Simulation summary

tetragonal ordered AlP0.5As0.5 [P-4m2] was studied in PET-OMAD-S (machine-learned potential) (remark: without LO-TO splitting), where its top optical phonon equals 409 cm⁻¹. monoclinic PbGeSi4N8 [Pm] was studied in PET-OMat-S (machine-learned potential) (remark: without LO-TO splitting), where its top optical phonon equals 972 cm⁻¹. Within DFT-LDA, hexagonal RbVCl3 [P63/mmc] (remark: without LO-TO splitting) is found to have a top optical phonon of 348 cm⁻¹. An atomically thin sheet of NbSnS4 was studied in DFT (PBE) (remark: without LO-TO splitting), where its top optical phonon equals 317 cm⁻¹. monoclinic AlGaNP [Pm] was studied in PET-OMat-S (machine-learned potential) (remark: without LO-TO splitting), where its top optical phonon equals 669 cm⁻¹. trigonal VWCO [P3m1] was studied in PET-OMAD-S (machine-learned potential) (remark: without LO-TO splitting), where its top optical phonon equals 778 cm⁻¹. Within DFT (PBEsol), Al6PAs5 [Pm] (remark: without LO-TO splitting) is found to have a top optical phonon of 414 cm⁻¹. Within PET-MAD-S 1.6 (machine-learned potential), trigonal Cu3S2Se [P3m1] (remark: without LO-TO splitting) is found to have a top optical phonon of 329 cm⁻¹. Within PET-OMat-S (machine-learned potential), monoclinic Nb3V2N5 [C2/m] (remark: not the ground state; without LO-TO splitting) is found to have a top optical phonon of 577 cm⁻¹. Within DFT (r2SCAN), CdZnSSe [P3m1] (remark: without LO-TO splitting) is found to have a top optical phonon of 299 cm⁻¹. In experiments on CdO (rocksalt, Fm-3m), the highest zone-centre phonon is 262 cm⁻¹ (infrared measurements). wurtzite CdO [P63mc] was studied in PET-OMat-S (machine-learned potential) (remark: without LO-TO splitting), where its top optical phonon equals 427 cm⁻¹. Within Stillinger-Weber (force field), tetragonal ordered Cd0.5Hg0.5Se [P-4m2] (-1% (001) biaxial strain) (remark: without LO-TO splitting) is found to have a top optical phonon of 245 cm⁻¹. NiCu2Al6 [P-3m1] was studied in PET-OMat-S (machine-learned potential) (remark: without LO-TO splitting), where its top optical phonon equals 301 cm⁻¹. Within PET-MAD-S 1.6 (machine-learned potential), orthorhombic ordered GaSb0.5As1.5 [Imm2] (remark: without LO-TO splitting) is found to have a top optical phonon of 258 cm⁻¹. Within PET-MAD-S 1.6 (machine-learned potential), cubic K2CuBiBr6 [Fm-3m] (P = 1 GPa) (remark: without LO-TO splitting) is found to have a top optical phonon of 204 cm⁻¹. LiCuS [F-43m] (at 12 GPa) was studied in PBEsol+U (remark: without LO-TO splitting), where its top optical phonon equals 456 cm⁻¹. Within PET-MAD-S 1.6+D3(BJ) (machine-learned potential), trigonal ordered W0.5Mo0.5S1.25Se0.75 [P3m1] (+1.2% (0001) biaxial strain) (remark: without LO-TO splitting) is found to have a top optical phonon of 423 cm⁻¹. In the lab, unstrained In0.5Ga0.5P (alloy, F-43m) shows a highest zone-centre phonon of 372 cm⁻¹ (infrared transmission). trigonal ordered In0.5Ga0.5P [P3m1] (strained +1.5% in shear between [11-20] and [1-100]) was studied in DFT (PBEsol) (remark: without LO-TO splitting), where its top optical phonon equals 353 cm⁻¹. In the lab, Ge (P63/mmc) shows a highest zone-centre phonon of 299 cm⁻¹ (4-layer polytype, powder, Raman). Within GFN1-xTB (tight binding), hexagonal-diamond Ge (remark: without LO-TO splitting) is found to have a top optical phonon of 231 cm⁻¹. Within PET-OMAD-S (machine-learned potential), trigonal TaNbN [P3m1] (remark: without LO-TO splitting) is found to have a top optical phonon of 571 cm⁻¹. Within PET-OMat-S (machine-learned potential), tetragonal YSc2N3 [I4/mmm] (+1.6% (001) biaxial strain) (remark: without LO-TO splitting) is found to have a top optical phonon of 579 cm⁻¹. Experiment gives MoSi2 (I4/mmm) a highest zone-centre phonon of 440 cm⁻¹ (Raman scattering). Within DFT (PBE), β-MoSi2 [P6222] (remark: without LO-TO splitting) is found to have a top optical phonon of 406 cm⁻¹. MgZnO2 [Pmn21] (-0.5% biaxial strain in the (001) plane) was studied in DFT (PBEsol) (remark: without LO-TO splitting), where its top optical phonon equals 588 cm⁻¹. In the lab, HfO2 (P21/c) at ambient pressure shows a highest zone-centre phonon of 773 cm⁻¹ (Raman scattering). Within PET-OMat-S+D3(BJ) (machine-learned potential), tetragonal HfO2 [P42/nmc] (P = 3 GPa) (remark: without LO-TO splitting) is found to have a top optical phonon of 678 cm⁻¹. Within PET-OMAD-S (machine-learned potential), trigonal ordered In0.5Ga0.5As [P3m1] (remark: without LO-TO splitting) is found to have a top optical phonon of 245 cm⁻¹. Within PET-MAD-S 1.6 (machine-learned potential), monoclinic Y4N3F3 [C2] (remark: without LO-TO splitting) is found to have a top optical phonon of 604 cm⁻¹. Within SevenNet-0 (machine-learned potential), tetragonal Ba2MnFeO6 [P4/mmm] (remark: without LO-TO splitting) is found to have a top optical phonon of 412 cm⁻¹. cubic La2Si2O7 [Fd-3m] (-1.6% uniaxial strain parallel to [001]) was studied in DFT (PBE) (remark: without LO-TO splitting), where its top optical phonon equals 653 cm⁻¹. In experiments on unstrained C (diamond, Fd-3m), the highest zone-centre phonon is 1332 cm⁻¹ (single crystal, T2g, Raman). cubic diamond (C) (-1% uniaxial strain parallel to [110]) was studied in DFT (PBEsol) (remark: without LO-TO splitting), where its top optical phonon equals 1331 cm⁻¹. Within SevenNet-0 (machine-learned potential), NaBaTiBiO6 [F-43m] (remark: without LO-TO splitting) is found to have a top optical phonon of 682 cm⁻¹. orthorhombic PbRu3O8 [Cmmm] was studied in GFN1-xTB (tight binding) (remark: without LO-TO splitting), where its top optical phonon equals 525 cm⁻¹. Hg3Mg3SeTe5 [P3m1] was studied in PET-OMat-S (machine-learned potential) (remark: without LO-TO splitting), where its top optical phonon equals 253 cm⁻¹.